Computed values

When Al<sub>2</sub>Si<sub>2</sub>AsP (Cm, #8) is calculated with DFT-PBEsol (remark: doubtful), the average high-frequency dielectric constant is 10.66 and the zero-frequency electronic refractive index (directional average) is 3.266. We ran optPBE-vdW on HfSc2Cu3Al6 (C2/m) and found that its V/N is 16.5 Å³/atom. We ran PBEsol+D3 on K4HClBr2 (P2/m) (+2.25% biaxial strain in the (001) plane) and found that its energy relative to the unstrained structure is 1.415 meV/atom and its average in-plane normal stress (+ tensile, − compressive) is 0.479 GPa. We ran DFT-PBEsol on GaS (Pnnm, #58) and found that its θ<sub>D</sub>^el is 291.7 K. Experimentally, GaS (hexagonal, P63/mmc) has a Debye temperature of 215 K. We ran DFT-PBEsol on VTa (P4/nmm, #129) and found that its V/N is 15.4 Å³/atom. We ran DFT-PBEsol on Mg<sub>2</sub>VAs<sub>3</sub> (Cmc2<sub>1</sub>, #36) and found that its V/N is 24.6 Å³/atom. When Y<sub>4</sub>Au<sub>3</sub>Li (P4/mmm, #123) is calculated with PET-OMat-S (machine-learned potential) (remark: without LO-TO splitting), the highest Γ-point phonon frequency is 318 cm-1. We ran DFT (LDA) on CaCN2 (R-3m) and found that its V/N is 13.7 Å³/atom. Measurements on CaCN2 (R-3m) find a volume of 14.54 Å³/atom (diffraction). We ran DFT (r2SCAN) on YScSe<sub>2</sub> (P4/mmm, #123) and found that its V/N is 22.3 Å³/atom. We ran DFT-PBEsol on Mo<sub>2</sub>Ru<sub>3</sub>RhSi<sub>2</sub> (I4mm, #107) and found that its computed bandgap energy is 0.00 eV. When BaCaAg<sub>2</sub>Sn<sub>2</sub> (Imm2, #44) (biaxially strained by -0.75% in the (100) plane) is calculated with DFT (r2SCAN) (remark: without LO-TO splitting), the highest Γ-point phonon frequency is 159 cm-1. We ran hybrid DFT (HSE06) on NbTiSi (I4/mmm, #139) (in the HfTiSi lattice) and found that its computed bandgap energy is 0.00 eV. When NiAs-type VP (NiAs-type starting geometry) is calculated with MS2, the near-Fermi-level density of states (DOS, window half-width ≈ 0.2 eV) is 0.564 states/eV per atom. When CaS<sub>3</sub> (Aea2, #41) (-2.25% biaxial strain in (001), no Poisson relaxation) is calculated with r2SCAN+D3(BJ)-ATM, the lowest optical phonon frequency at Γ (imaginary shown as negative) is 28.75 cm-1. We ran DFT (r2SCAN) on MgFeO<sub>4</sub> (Pnc2, #30) and found that its lowest optical phonon frequency at Γ (imaginary shown as negative) is 83.36 cm-1. We ran DFT-PBEsol on CdZn<sub>4</sub>Se<sub>2</sub>Te<sub>3</sub> (R3m, #160) and found that its average electron effective mass is 0.08 m0.